First-principles data

crystal & symmetry & system & functional & result & observed \\
\hline
trigonal ordered CuIn$_{0.5}$Al$_{0.5}$O$_{2}$ & P$\bar{3}$m1 & (0001) biaxial strain, ε = +0.8% & RPBE & mean electron mass 0.52 m_e & - \\
cubic Pb$_{2}$CaMoO$_{6}$ & Fm$\bar{3}$m & - & PBE+U & lowest optical phonon at the zone centre (negative if imaginary) -188.3 cm⁻¹ & - \\
monoclinic WSSe & Cm & uniaxially strained by +1.5% along [010] & vdW-DF-cx & mean electron mass 0.51 m_e & - \\
tetragonal W$_{4}$MnFeB$_{4}$ & P4/m & - & DFT-PBE & density of states within about 0.2 eV of the Fermi level 0.415 states/eV per atom; spin polarisation near the Fermi level -19.43 %; largest spin moment on one atom 1.820 μB & - \\
tetragonal ordered InCl$_{0.5}$Br$_{0.5}$ & P4/mmm & - & DFT-PBE & density 4.726 g/cm³; mean distance to the nearest neighbour 3.379 Å; lattice constant a 3.932 Å; lattice constant c 7.842 Å; mean distance from the In site to its 14 nearest neighbours 3.628 Å & - \\
L10 NiZn & - & uniaxially strained by -1% along [110] & WC & volume 12 Å³/atom & unstrained NiZn (P4/mmm): volume 12.19 Å³/atom (diffraction) \\
β-Lu$_{2}$Si$_{2}$O$_{7}$ & - & uniaxially strained by +2.4% along [100] & PBE0@PBE & theoretical band gap 7.2 eV & unstrained Lu2Si2O7 (C2/m): optical gap 7.15 eV (10 K, exciton peak in synchrotron VUV luminescence excitation) \\
SnGeO4 & Cmmm & - & DFT-PBEsol & lowest optical phonon at the zone centre (negative if imaginary) 116.5 cm⁻¹ & - \\
trigonal CaB$_{2}$I$_{8}$ & P$\bar{3}$m1 & - & PBEsol+D3(BJ) & mean electron mass 0.39 m_e & - \\
orthorhombic CoNi$_{2}$Si$_{6}$ & Immm & (001) biaxial strain, ε = +2.25% & CHGNet 0.3.0 (machine-learned potential) & energy relative to the unstrained cell 4.866 meV/atom; mean in-plane stress, positive in tension 2.393 GPa & - \\
wurtzite LiBr & P6$_{3}$mc & - & DFT-PBE & shear modulus (Hill average) 6.98 GPa; Young's modulus (Hill average) 18.70 GPa; elastic constant C11 29.01 GPa; elastic constant C12 15.64 GPa; elastic constant C13 13.83 GPa & LiBr (NaCl structure, Fm-3m): Young's modulus 37.67 GPa (polycrystal, 298 K, Voigt-Reuss-Hill average of single-crystal constants, from single-crystal elastic constants); LiBr (rock salt, Fm-3m): shear modulus 14.7 GPa (300 K, Hill average of single-crystal elastic constants, ultrasonic pulse) \\
hexagonal Zr$_{4}$AlN$_{3}$ & P6$_{3}$/mmc & - & PET-OMat-S (machine-learned potential) & bulk modulus 171 GPa & - \\